Formula & Space group & System & Functional & Volume [Å³/atom] & measured \\
\hline
NaAg2ScCl6 & R3 & - & HSE06 & 25 & - \\
Ti4AlSiN2 & P-6m2 & - & PET-MAD-S 1.6 (machine-learned potential) & 13 & - \\
In2Au2Pd & P-3m1 & - & MACE-MPA-0 (machine-learned potential) & 21 & - \\
ZrRu3O8 & Immm & - & PET-OMat-S (machine-learned potential) & 11 & - \\
ordered HgSe0.75Te0.25 & Cm & - & MACE-MPA-0 (machine-learned potential) & 33 & - \\
HfPtNiZn & F-43m & -1% biaxial strain in the (111) plane & r²SCAN & 15 & - \\
HfNb2C2 & Immm & - & MACE-MPA-0 (machine-learned potential) & 14 & - \\
TaIn2F8 & C2/m & - & rVV10 & 16 & - \\
Hf2CuH2 & I4/mmm & - & LDA & 11 & - \\
L10 NiFe & P4/mmm & +0.5% biaxial strain in the (110) plane & PBEsol & 11 & unstrained NiFe (P4/mmm): volume 11.49 Å³/atom (diffraction) \\
ReRh2 & Immm & - & r²SCAN+rVV10 & 14 & - \\
GeAs2Te4 & R-3m & -2.4% uniaxial strain along [1-100] & LDA & 26 & - \\
La2AgAuIn2Ga4 & C2 & +0.8% biaxial strain in the (001) plane & HSE06 & 22 & - \\
In4AlP4Bi & Imm2 & - & PBEsol & 26 & - \\
CsTlIn2I4 & P2/m & -0.5% uniaxial strain along [010] & PBEsol & 44 & - \\
Zr2AlC MAX phase & P6_3/mmc & - & r²SCAN+SOC & 17 & - \\
Zr3HfCN3 & Amm2 & - & r²SCAN & 12 & - \\
HgAl2Te4 & P-42m & - & LDA & 31 & - \\
Si5C & P3m1 & -0.8% biaxial strain in the (0001) plane & Tersoff (force field) & 16 & - \\
rock-salt indium monotelluride & - & -1.2% biaxial strain in the (111) plane & PBEsol & 29 & unstrained InTe (Fm-3m): volume 29.22 Å³/atom (diffraction) \\
Li4NCl & R-3m & -0.5% biaxial strain in the (0001) plane & PBEsol & 12 & - \\
AlBrI2 & P-1 & - & PET-OMAD-S+D3(BJ) (machine-learned potential) & 34 & - \\
LiCa4B3N6 & Im-3m & - & PBEsol & 12 & volume 12.86 Å³/atom (diffraction) \\
CeSeH & P63/mmc & - & r²SCAN & 19 & - \\
silver aluminum selenide & P-4m2 & +1.5% biaxial strain in the (001) plane & r²SCAN & 25 & unstrained AgAlSe2 (I-42d): volume 23.83 Å³/atom (diffraction) \\
MoAl7 & P2/m & - & LDA & 15 & - \\
Ta3W2Rh & P4/mmm & - & r²SCAN+D3(BJ)-ATM & 16 & - \\
Zn2SnTe3Se & Cm & - & HISS+SOC & 30 & - \\
VPdNi & P-6m2 & - & optB86b-vdW & 13 & - \\
Cd3SnSe2Te2 & Fmm2 & - & LDA & 25 & - \\
PdAuAgCu & P4mm & - & optB88-vdW & 16 & - \\
BaRhGa3 & I4mm & - & LAK & 23 & - \\